DFT results

crystal	space group	system	theory	result	expt.
Ca2YH2F5	P3m1	-	r²SCAN	volume 12.0 Å^3/atom	-
HfRh6Si4	P-6m2	-	GGA-PBEsol	λ⟨ω²⟩ 155 meV²; ω_log 16.6 meV	-
InMg2Pd	P4/mmm	-	r2SCAN+rVV10	bandwidth of hyperbolic dispersion 0.00 eV; chroma √(a*² + b*²) 2; CIELAB lightness 87; CIELAB a* 2; CIE b* -1; lowest plasma energy ħω_p over all polarisations 7.30 eV	-
AlCsH4	F-43m	-	r²SCAN	net magnetic moment μ 0.00 μB/atom	-
MgRhSi	Pnma	-	r²SCAN	D_calc 5.61 g/cc; energy relative to competing phases -67 meV atom⁻¹; E_coh per atom 4.69 eV/atom; DOS at the Fermi level 0.37 per eV per atom	-
monoclinic GaAlO3	C2/m	-	HSE	calculated Eg 5.15 eV	GaAlO3 (alloy, R-3c): band gap = 6.45 eV (film, XPS energy-loss onset)
B3BeKN4	P-6m2	temperature: 300, mass of: K, mass: 133.0	Boltzmann equation in r2SCAN, with K's mass set to 133	average lattice thermal conductivity at 300 K (BTE, r2SCAN) with the atomic mass of one element changed 21.86 W m-1 K-1; largest principal value of the r2SCAN BTE lattice thermal conductivity tensor at 300 K with the mass of one element artificially altered 31.58 W m-1 K-1; κ_lat along the lowest-conductivity axis (T = 300 K, BTE, r²SCAN, mass of one atomic species changed) 2.42 W m-1 K-1; r2SCAN-BTE phonon thermal conductivity anisotropy factor (highest/lowest direction) at 300 K after changing the atomic mass of one element 13.07; isotopically pure average lattice thermal conductivity at 300 K (r2SCAN, BTE, one element's mass changed) 23.92 W m-1 K-1; mean phonon Γ/ω at 300 K (r2SCAN BTE, atomic mass of one species altered) 4.8 %	-
CaICl3	Cm	-	HSE	calculated direct band gap 2.83 eV	-
Cl2I4IrRh	C2	-	r2SCAN+rVV10	ΔHf -0.45 eV/atom	-
Na4Te4Zr	Pnma	-	r2SCAN+rVV10	calculated EP at the smallest direct gap 0.00 eV	-
BaCaIN	R3m	-	r2SCAN+rVV10	ΔHf -1.33 eV/atom	-
ordered BiSbBr1.5Cl0.5	Pm	-	r2SCAN+D4	D_calc 5.73 g/cc; energy relative to competing phases 33 meV atom⁻¹	-
AuO2Y	R-3m	-	r²SCAN	highest hole effective mass in any crystal direction 5.10 m_0; splitting between the top two valence bands at the VBM 0.59 eV; minimum CB to CB+1 separation ΔE_min around the CBM 1.76 eV; closest approach in energy of the top valence band to the next lower band around the VBM 0.48 eV; max(⟨me*⟩, ⟨mh*⟩) 1.03 m_0; heavier-to-lighter carrier mean effective mass ratio 2.35	-
Na2Sb2SrZn	Pmn2_1	-	r²SCAN	net magnetic moment μ 0.00 μB/atom	-
KS3Ta	R3m	element: K	a learned potential, harmonic, on a structure that the potential relaxed and DFT didn't	lowest Γ-point optical phonon frequency from a machine-learned potential (negative if imaginary) 89 cm^-1; MLIP highest zone-center phonon frequency without the non-analytical correction 410 cm^-1; lowest phonon frequency at cell-doubling wavevectors from a machine-learning potential (negative if imaginary) -60 cm^-1; wavenumber of the largest imaginary mode from a machine-learned force field (written as negative, 0 if absent) -60 cm^-1; upper limit of the phonon spectrum predicted by an ML potential 504 cm^-1	-
AuF6GaRb2	I4/mmm	-	HSE	ΔHf -2.39 eV/atom	-